DFT-r2SCAN predicts that Mo$_{3}$Co$_{3}$Al$_{2}$ (No. 155) has a lattice parameter along the a axis of 6.957 Å and a cell length c of 7.577 Å.
DFT-r2SCAN gives In$_{2}$Ga$_{6}$P$_{7}$As (No. 8) a lattice parameter along the a axis of 13.71 Å, a b-axis length of 7.902 Å and a cell length c of 7.911 Å.
r2SCAN+D3(BJ) predicts that Pt$_{3}$S$_{2}$Se$_{2}$Te$_{2}$ (No. 12) has a lattice parameter along the a axis of 12.59 Å, a b-axis length of 3.759 Å and a cell length c of 8.723 Å.
DFT-r2SCAN predicts that MnAu$_{5}$In (No. 123) has a lattice parameter along the a axis of 3.986 Å and a cell length c of 8.403 Å.
DFT-r2SCAN predicts that Zr2MoRh (Fm-3m) has a lattice parameter along the a axis of 6.589 Å, a crystallographic density D$_{x}$ of 8.853 g/cm³, a ⟨d$_{NN}$⟩ of 2.853 Å and a minimum atomic pair distance r$_{min}$ of 2.853 Å.
DFT-HSE06 gives $\mathrm{Al_{Ge}}$ in Zr$_{2}$TiGeO$_{8}$ (No. 3) (1 of 4 replaced) a lattice parameter along the a axis of 5.401 Å, a b-axis length of 5.464 Å, a cell length c of 5.747 Å, an average of the 6 shortest interatomic distances from the doping site of 1.920 Å and a lattice volume change on a per-atom basis of 0.133 %.
DFT-r2SCAN gives C substituting for N in In4NAs3 (P-4m2) (1 in 4) a lattice parameter along the a axis of 4.103 Å, a cell length c of 11.75 Å, an average of the 4 shortest interatomic distances from the doping site of 2.277 Å and a lattice volume change on a per-atom basis of 0.388 %.
DFT-r2SCAN predicts that Al$_{5}$P$_{3}$As$_{2}$ (No. 5) has a lattice parameter along the a axis of 12.42 Å, a b-axis length of 5.557 Å, a cell length c of 8.784 Å, a crystallographic density D$_{x}$ of 2.925 g/cm³, a ⟨d$_{NN}$⟩ of 2.390 Å and a lattice angle β of the conventional cell of 135.0 degrees.
DFT-r2SCAN gives $\mathrm{As_{S}}$ (site 3 of 5) in Mg$_{3}$Cd$_{3}$S$_{5}$Te (No. 8) (1 of 15 replaced) a lattice parameter along the a axis of 15.62 Å, a b-axis length of 4.103 Å, a cell length c of 9.979 Å, an average of the 4 shortest interatomic distances from the doping site of 2.587 Å and a lattice volume change on a per-atom basis of 0.672 %.
DFT-r2SCAN gives CaPtAs (No. 109) a lattice parameter along the a axis of 4.200 Å and a cell length c of 43.81 Å. Measurements on CaPtAs (I41md) find a = 4.18, c = 43.7 Å (tetragonal noncentrosymmetric CaPtAs type, x-ray diffraction).
DFT-r2SCAN gives B2 WMo a lattice parameter along the a axis of 3.163 Å.
DFT-r2SCAN predicts that $\mathrm{In_{Cd}}$ (site 2 of 3) in Cd$_{3}$ZnSe$_{2}$Te$_{2}$ (No. 6) (1 of 12 replaced) has a lattice parameter along the a axis of 7.268 Å, a b-axis length of 4.424 Å, a cell length c of 7.626 Å, an average of the 4 shortest interatomic distances from the doping site of 2.824 Å and a lattice volume change on a per-atom basis of 1.227 %.
DFT-r2SCAN gives Au substituting for Co in CoPtGe2 (P21/m) (1 in 8) a lattice parameter along the a axis of 5.404 Å, a b-axis length of 3.616 Å, a cell length c of 6.105 Å, an average of the 8 shortest interatomic distances from the doping site of 2.649 Å and a lattice volume change on a per-atom basis of 2.172 %.
DFT-PBEsol predicts that Au substituting for Pd (next to 6 Pd, 1 Pt and 5 Sb) in PtPd3Sb (C2/m) (1 in 18) has a lattice parameter along the a axis of 8.785 Å, a b-axis length of 4.032 Å, a cell length c of 9.047 Å, an average of the 12 shortest interatomic distances from the doping site of 2.915 Å and a lattice volume change on a per-atom basis of 0.813 %.
DFT-PBEsol gives ErAuCu4 (F-43m) a lattice parameter along the a axis of 7.003 Å. As measured, it has a = 7.079 Å (AuBe5 type, 298 K, annealed at 500 C, value read from a graph, X-ray powder diffraction).
DFT-r2SCAN gives $\mathrm{Ir_{Rh}}$ in RhInBi (No. 216) (1 of 8 replaced) a lattice parameter along the a axis of 6.495 Å, an average of the 8 shortest interatomic distances from the doping site of 2.819 Å and a lattice volume change on a per-atom basis of 0.172 %.
DFT-r2SCAN predicts that Sr2Ir4InSb3 (P-4m2) has a lattice parameter along the a axis of 4.458 Å and a cell length c of 11.02 Å.
DFT-r2SCAN predicts that $\mathrm{Cd_{Mg}}$ in MgZr$_{2}$N$_{3}$ (No. 62) (1 of 8 replaced) has a lattice parameter along the a axis of 6.421 Å, a b-axis length of 4.542 Å, a cell length c of 9.611 Å, an average of the 6 shortest interatomic distances from the doping site of 2.374 Å and a lattice volume change on a per-atom basis of 0.929 %.
DFT-PBEsol gives a (10-10)-oriented film of Ti$_{3}$In (thickness: approx. 10 Å) a lattice parameter along the a axis of 4.734 Å, a b-axis length of 5.837 Å, a ⟨d$_{NN}$⟩ of 2.841 Å and a thickness between the outermost atoms of 8.530 Å.
DFT-r2SCAN predicts that TiV$_{2}$Ir (No. 40) has a lattice parameter along the a axis of 4.819 Å, a b-axis length of 6.835 Å, a cell length c of 6.843 Å, a crystallographic density D$_{x}$ of 10.08 g/cm³, a ⟨d$_{NN}$⟩ of 2.473 Å and a minimum atomic pair distance r$_{min}$ of 2.400 Å.
DFT-r2SCAN predicts that C40 TaGe$_{2}$ has a lattice parameter along the a axis of 4.972 Å, a cell length c of 6.742 Å, a crystallographic density D$_{x}$ of 11.26 g/cm³, a ⟨d$_{NN}$⟩ of 2.659 Å and a minimum atomic pair distance r$_{min}$ of 2.652 Å. In experiments on it, a = 4.958, c = 6.751 Å (CrSi2 type) and the density is 11.392 g/cm³ (CrSi2 type, X-ray density).
DFT-r2SCAN gives $\mathrm{Zn_{Mo}}$ (6-fold site) in Mo$_{3}$B$_{2}$ (No. 127) (1 of 18 replaced) a lattice parameter along the a axis of 5.998 Å, a cell length c of 3.154 Å, an average of the 6 shortest interatomic distances from the doping site of 2.394 Å and a lattice volume change on a per-atom basis of -0.157 %.
DFT-r2SCAN predicts that Pd$_{2}$Si (No. 189) has a lattice parameter along the a axis of 6.471 Å, a cell length c of 3.501 Å, a crystallographic density D$_{x}$ of 9.454 g/cm³, a ⟨d$_{NN}$⟩ of 2.461 Å and an average distance d$_{avg}$ from Pd to the 4 nearest atoms of 2.527 Å. Experiment gives Pd2Si (P-62m) a = 6.496, c = 3.433 Å (Fe2P type) and a density of 9.46 g/cm³ (hexagonal, large cell).
DFT-r2SCAN predicts that Ni$_{2}$Au$_{3}$CuSn$_{6}$ (No. 162) has a lattice parameter along the a axis of 7.191 Å, a cell length c of 5.315 Å, a crystallographic density D$_{x}$ of 10.35 g/cm³, a ⟨d$_{NN}$⟩ of 2.642 Å and a minimum atomic pair distance r$_{min}$ of 2.635 Å.